Computed values

According to HSE06, ordered Ba0.5Sr1.5Zn [P4mm] (uniaxially strained by -1% along [001]) has a lowest zone-centre optic mode frequency (negative when imaginary) of 31.49 1/cm. According to LDA+SOC, Fe3Ge (iron germanide) [Pm-3m] (under biaxial strain of +1.6% in the (001) plane) has a computed band-gap energy of 0.00 eV. At the SCAN level, SrAg2Se2 (strontium silver selenide) [P-3m1] shows a computed direct band gap of 0.900 eV. According to PET-MAD-S 1.6 (machine-learned potential), Hf2ZrTiN2 [Amm2] has an E_form of -1.38 eV per atom. At the G0W0+BSE level, ordered Ba0.5Sr2.5SiO5 [Fmm2] shows a n_BSE(589 nm) of 1.877. At the HSE06 level, sodium ozonide [P21] (pressure: 10 GPa) (remark: doubtful: the cells may differ in a second way, such as a distortion that only some of them made, so their differences needn't come from the stated change) shows a V/N of 10.0 Å³ per atom. As measured, NaO3 (Imm2) at ambient pressure has a volume of 13.33 Å³/atom (diffraction). According to LDA, Ta2Se (tantalum selenide) [P4/nmm] (under biaxial strain of +3% in the (001) plane) has a near-Fermi-level density of states (DOS, window half-width ≈ 0.2 eV) of 0.477 states/eV per atom, a ΔE vs. the undeformed cell of 34.88 meV/atom and an average in-plane stress (tensile positive) of 10.51 GPa. At the PET-OMat-S+D3(BJ) (machine-learned potential) level, ordered GaTe0.75Se0.25 [Pm] (shear strain of +3% between the [100] and [010] directions) (remark: without LO-TO splitting) shows a maximum zone-center phonon frequency (no LO-TO splitting) of 281 1/cm. At the PBEsol level, MgAg2SiS4 [P-42m] shows an E_form of -0.64 eV per atom. At the r2SCAN level, LaYSc2Au4Al4 [C2/m] (on the lattice of LaYSc2Au4Ga4) (remark: without LO-TO splitting) shows a maximum zone-center phonon frequency (no LO-TO splitting) of 343 1/cm. According to PBEsol, In5AlSb6 [Pmm2] has a V/N of 33.7 Å³ per atom. According to PBEsol, the Mg-Ca compound Mg3Ca [I4/mmm] (at the lattice parameters of Mg3Y) has a near-Fermi-level density of states (DOS, window half-width ≈ 0.2 eV) of 0.648 states/eV per atom.